Calculated properties

Calculations on Ca6As3Br2Cl (No. 157) with GGA-PBE yield a volume of 31 Å³ per atom.
Calculations on Ga6P3Sb2As (No. 6) with DFT-LDA (remark: doubtful: the gap is so narrow that the bands may be crossed or inverted) yield a theoretical bandgap of 0.1 eV.
Calculations on ordered In0.5Ga0.25Al0.25Sb0.75As0.25 (No. 25) with GGA-PBEsol (remark: doubtful) yield a shear modulus (VRH average) of 24.81 GPa, a VRH Young's modulus of 63.82 GPa, a Poisson's ratio νH in the Hill approximation of 0.286, a Vickers hardness HV from an empirical formula of 3.747 GPa, a longitudinal acoustic velocity (polycrystalline average) of 3.959 km s⁻¹ and an aggregate shear-wave velocity VS of 2.168 km s⁻¹.
With DFT-LDA, we obtain for ordered In0.4Ga0.2Al0.4As(11-20) surface (No. 160) (6.2 Å thick) an electron affinity χ of 4.9 eV.
With PET-OMat-S (machine-learned potential), we obtain for AuCo3 (No. 221) an incompressibility of 181 GPa.
With GGA-PBEsol, we obtain for Cu2NI (No. 5) a mean density of states in a window of roughly ±0.2 eV centred on EF of 0.689 states/eV per atom and a mean Fermi velocity ⟨vF⟩ of 3.388 10⁵ m/s.
With GGA-PBEsol, we obtain for YLaO3 (No. 12) a lattice parameter a of 13.45 Å, a unit cell dimension b of 3.815 Å, a cell length c of 6.503 Å, a mass density of 6.221 g/cm3, a mean NN distance of 2.288 Å and a lattice parameter β (conventional cell) of 118.0 °.
With PET-OMAD-S (machine-learned potential), we obtain for Va_W^× (site 1 of 2) in W3TaSe8 (No. 187) (vs. pure elements, 36 atoms/cell) (remark: doubtful: it includes the strain energy of another functional's geometry) an E_form of 4.4 eV.
With PET-OMAD-S (machine-learned potential), we obtain for LuMg2B6 (No. 65) a volume of 10 Å³ per atom.
With HSE06@PBE, we obtain for a nanosheet of alpha-GeSe (1-layer slab) an electron affinity χ of 3.1 eV. In the lab, GeSe (Pnma) shows an electron affinity of 4.27 eV (ionisation energy less the band gap).
With r2SCAN meta-GGA, we obtain for W3NbS8 (No. 6) a mean density of states in a window of roughly ±0.4 eV centred on EF of 0.372 states/eV per atom.
Calculations on TiO2(001) surface (No. 62) (4.5 Å thick) with GGA-PBE yield an electron affinity χ of 4.2 eV. When TiO2 (phase not stated) is measured, the electron affinity is 3.9 eV.
Calculations on Co2PBr (No. 187) with GGA-PBE (remark: doubtful) yield a mean density of states in a window of roughly ±0.2 eV centred on EF of 0.499 states/eV per atom.
Calculations on Si_Al in MoSi2-type AlCr2 (on 1 of 9 sublattice sites) with GGA-PBEsol (remark: doubtful: it includes the strain energy of another functional's geometry) yield a substitution energy E_sub of -0.6 eV.
With PW91, we obtain for 2H-AlAgO2(11-20) surface (7.2 Å thick) a theoretical bandgap of 1.6 eV. When bulk AlAgO2 (Pna21) is measured, the band gap is 2.95 eV (powder).
Calculations on Mg6SeS2Te3 (No. 189) with PET-OMAD-S (machine-learned potential) yield a mixing energy relative to Mg2STe and Mg2SeTe in the P-6m2 structure of 0.198 meV atom⁻¹.
With optB86b-vdW, we obtain for Va_W^× (next to 5 S and 1 Se) in W3NbS5Se3 (No. 8) (vs. pure elements, 24 atoms/cell) (remark: doubtful: it includes the strain energy of another functional's geometry) an E_form of 5.5 eV.
With r²SCAN+D3(BJ), we obtain for SnSe2(10-11) surface (No. 180) (10.1 Å thick) (remark: doubtful: it includes the strain energy of another functional's geometry) a surface energy of 0.0 J/m².
Calculations on N_O in InLiO2 (No. 166) (on 1 of 14 sublattice sites) with GGA-PBEsol yield a total spin moment per cell of 1 μB and a maximum atom-resolved spin moment of 0.464 μB.
With GGA-PBEsol, we obtain for a neutral Sr vacancy in SrCaSi (Pnma) (24-atom cell) (remark: doubtful) a total spin moment per cell of 0.279 μB and a maximum atom-resolved spin moment of 0.017 μB.
Calculations on the (11-20) surface of ScGaO3 (R3c) (5.2 Å film) with GGA-PBEsol yield a theoretical direct gap Eg,dir of 2.949 eV.
With GGA-PBE, we obtain for Sn2CuPt(010) surface (No. 58) (3.6 Å thick) a surface energy of 0.7 J/m².
Calculations on a sheet of α-PbO (P4/nmm) (4 layers) with LAK yield an electron affinity χ of 2.4 eV.
With DFT-LDA, we obtain for AlGa3In2As6 (No. 6) a theoretical energy separation between the highest filled and lowest empty states of 0.035 eV.
Calculations on the (100) surface of VRuN (I-4m2) (4.0 Å film) with r2SCAN meta-GGA yield a mean density of states in a window of roughly ±0.2 eV centred on EF of 0.839 states/eV per atom.
With rVV10, we obtain for a sheet of CrOCl (Pmmn) (3 layers) a net spin moment of 1.0 μB/atom.
With DFT-LDA, we obtain for the (11-20) surface of YSc2AlN4 (R3m) (6.3 Å film) a surface energy of 2.4 J/m².
Calculations on ordered Sn0.5Si0.5O2 (No. 109) with GGA-PBEsol (remark: doubtful: the cell and its end members may not have kept one structure) yield a mixing energy relative to SnO2 and SiO2 in the P42/mnm structure of 119.6 meV atom⁻¹.
With GGA-PBEsol, we obtain for CsI(110) surface (No. 225) (11.1 Å thick) a VBM depth below vacuum of 5.2 eV. Measurements on CsI (Pm-3m) find an ionisation energy of 6.4 eV (photoemission threshold).
Calculations on TaLa2SbO8 (No. 8) with GGA-PBEsol yield a mass density of 7.258 g/cm3, a mean NN distance of 2.027 Å, a lattice parameter a of 14.64 Å, a unit cell dimension b of 3.958 Å, a cell length c of 5.594 Å and a lattice parameter β (conventional cell) of 90.29 °.
With r2SCAN meta-GGA, we obtain for Ga4FeAgSe8 (No. 1) a mean density of states in a window of roughly ±0.4 eV centred on EF of 0.282 states/eV per atom, a spin polarisation near the Fermi level of -18.80 % and a maximum atom-resolved spin moment of 3.569 μB.
With PBE+D3(BJ), we obtain for PbZnNP (No. 156) a theoretical bandgap of 0.0 eV.